First-principles data

| Crystal | Space group | System | experiment | Method | Remark | Result |
|---|---|---|---|---|---|---|
| Ti2InC | P63/mmc | - | - | GGA-PBEsol | - | electronic DOS in a window of about ±0.2 eV centered on the Fermi energy 0.311 states/eV per atom |
| WMoCSi | P3m1 | - | - | DFT-LDA | - | electronic DOS in a window of about ±0.2 eV centered on the Fermi energy 0.345 states/eV per atom; average electron speed at the Fermi level 4.406 10⁵ m/s |
| ZrNbC | R3m | with the lattice vectors of TiNbC | - | r2SCAN+SOC | - | electronic DOS in a window of about ±0.2 eV centered on the Fermi energy 0.585 states/eV per atom; average electron speed at the Fermi level 4.286 10⁵ m/s |
| YAl2 | Fd-3m | - | - | GGA-PBE | - | electronic DOS in a window of about ±0.2 eV centered on the Fermi energy 0.589 states/eV per atom |
| PtAl5 | P4/mmm | on the lattice of NiAl5 | - | GGA-PBEsol | - | electronic DOS in a window of about ±0.2 eV centered on the Fermi energy 0.367 states/eV per atom |
| α-Sn | - | - | - | GGA-PBE | - | electronic DOS in a window of about ±0.2 eV centered on the Fermi energy 0.082 states/eV per atom |
| D022-TiGa3 | - | (001) in-plane biaxial strain of +1%, no out-of-plane cell relaxation | - | rev-vdW-DF2 | - | electronic DOS in a window of about ±0.2 eV centered on the Fermi energy 0.390 states/eV per atom; average electron speed at the Fermi level 5.220 10⁵ m/s; energy relative to the unstrained structure 2.313 meV per atom; mean in-plane stress σ∥ (positive = tensile) 2.612 GPa |
| CsCl-type RhIn | Pm-3m | - | - | GGA-PBE | - | electronic DOS in a window of about ±0.2 eV centered on the Fermi energy 0.558 states/eV per atom; average electron speed at the Fermi level 4.085 10⁵ m/s |
| 9R Li | R-3m | [11-20], [0001] shear strain component = +2.25% | unstrained Li (Im-3m): plasma energy = 6.4 eV (by fitting optical data) | r²SCAN | - | electronic DOS in a window of about ±0.2 eV centered on the Fermi energy 0.458 states/eV per atom; average electron speed at the Fermi level 8.508 10⁵ m/s; ħω_p (directional average) 6.779 eV; orientationally averaged ρλ figure of merit 9.780 10⁻¹⁶ Ω m²; energy relative to the unstrained structure 0.178 meV per atom; shearing stress (τ) 0.116 GPa |
| TaW2CN2 | P-6m2 | with the lattice vectors of TaNb2CN2 | - | r²SCAN | - | electronic DOS in a window of about ±0.2 eV centered on the Fermi energy 0.320 states/eV per atom |
| WC-type MoP | - | - | - | DFT-LDA | - | electronic DOS in a window of about ±0.2 eV centered on the Fermi energy 0.388 states/eV per atom; average electron speed at the Fermi level 6.241 10⁵ m/s |
| TiB2 | P6/mmm | with the lattice vectors of ZrB2 | - | r²SCAN | - | electronic DOS in a window of about ±0.2 eV centered on the Fermi energy 0.149 states/eV per atom |
| LiCu2Al | Fm-3m | on the lattice of LiAg2Al | - | GGA-PBEsol | - | electronic DOS in a window of about ±0.2 eV centered on the Fermi energy 0.314 states/eV per atom; average electron speed at the Fermi level 10.43 10⁵ m/s; isotropic shear modulus μ (Hill approximation) 25.36 GPa; Hill-averaged Young's modulus 59.99 GPa; elastic stiffness constant C11 45.63 GPa; elastic stiffness constant C12 24.46 GPa |
| Mo | - | - | plasma energy = 7.2 eV (295 K, Drude fit); Mo (Im-3m): product of resistivity and mean free path = 7.7 10⁻¹⁶ Ω m² (film, 295 K, by Fuchs' model, Fuchs-Sondheimer fit of resistivity against thickness) | WC | - | electronic DOS in a window of about ±0.2 eV centered on the Fermi energy 0.626 states/eV per atom; average electron speed at the Fermi level 7.920 10⁵ m/s; ħω_p (directional average) 8.745 eV; orientationally averaged ρλ figure of merit 5.943 10⁻¹⁶ Ω m² |
| CuAl3 | I4/mmm | with the lattice vectors of TiAl3 | - | GGA-PBE | - | electronic DOS in a window of about ±0.2 eV centered on the Fermi energy 0.391 states/eV per atom; average electron speed at the Fermi level 11.41 10⁵ m/s |
| YN | Fm-3m | with the lattice vectors of ScN | - | GGA-PBEsol | doubtful | electronic DOS in a window of about ±0.2 eV centered on the Fermi energy 0.049 states/eV per atom |
| Ag | - | (001) in-plane biaxial strain of +1.5%, no out-of-plane cell relaxation | - | SCC-DFTB (tight binding) | - | electronic DOS in a window of about ±0.2 eV centered on the Fermi energy 0.346 states/eV per atom; average electron speed at the Fermi level 11.50 10⁵ m/s; energy relative to the unstrained structure 5.286 meV per atom; mean in-plane stress σ∥ (positive = tensile) 2.905 GPa |
| CaGaSnH | P3m1 | with the lattice vectors of CaGaGeH | - | WC | - | electronic DOS in a window of about ±0.2 eV centered on the Fermi energy 0.026 states/eV per atom |
| L21 ScAu2Al | - | with the lattice vectors of ScAu2In | - | GGA-PBEsol | - | electronic DOS in a window of about ±0.2 eV centered on the Fermi energy 0.473 states/eV per atom; average electron speed at the Fermi level 6.995 10⁵ m/s |
| L12 LiAl3 | - | - | - | DFT-LDA | - | electronic DOS in a window of about ±0.2 eV centered on the Fermi energy 0.319 states/eV per atom; average electron speed at the Fermi level 11.63 10⁵ m/s |
| NiCuAl2 | P4/mmm | with the lattice vectors of PtCuAl2 | - | GGA-PBEsol | - | electronic DOS in a window of about ±0.2 eV centered on the Fermi energy 0.252 states/eV per atom; average electron speed at the Fermi level 9.089 10⁵ m/s; largest single-site spin moment (m_max) 0.000 μ_B; ħω_p (directional average) 6.799 eV; free-carrier plasma energy in the ab plane 6.567 eV; bare c-axis plasma frequency ωp,c 7.241 eV |
| AuCu2In | P-3m1 | - | - | DFT-LDA | doubtful | electronic DOS in a window of about ±0.2 eV centered on the Fermi energy 0.369 states/eV per atom; average electron speed at the Fermi level 7.270 10⁵ m/s |
| AgCuAl3 | P3m1 | - | - | GGA-PBEsol | - | electronic DOS in a window of about ±0.2 eV centered on the Fermi energy 0.288 states/eV per atom; isotropic shear modulus μ (Hill approximation) 29.48 GPa; Hill-averaged Young's modulus 80.63 GPa; elastic stiffness constant C11 159.8 GPa; elastic stiffness constant C12 88.04 GPa; elastic stiffness constant C13 57.35 GPa |
| CdIn2 | Fm-3m | - | - | r²SCAN | - | electronic DOS in a window of about ±0.2 eV centered on the Fermi energy 0.370 states/eV per atom; average electron speed at the Fermi level 13.62 10⁵ m/s; isotropic shear modulus μ (Hill approximation) 6.17 GPa; Hill-averaged Young's modulus 17.63 GPa; elastic stiffness constant C11 48.00 GPa; elastic stiffness constant C12 37.80 GPa |